PBEsol gives orthorhombic Cd1 La2 Mg4 Pt1 (Amm2) a softest optical mode frequency at q = 0 (negative if unstable) of 60.13 cm-1.

PBEsol predicts that orthorhombic Ge1 Pd1 S1 (Pca21) has a bulk elastic modulus of 128 GPa.

SevenNet-0 (machine-learned potential) predicts that lead barysilite (Pb3Si2O7) has a cell volume per atom of 17.2 Å3/atom. When it is measured, the volume is 15.90 Å³/atom (diffraction).

LDA predicts that rhombohedral Br6 Ca1 Rh1 (R-3) (remark: doubtful: it includes the strain energy of another functional's geometry) has a formation enthalpy of -1.32 eV atom⁻¹.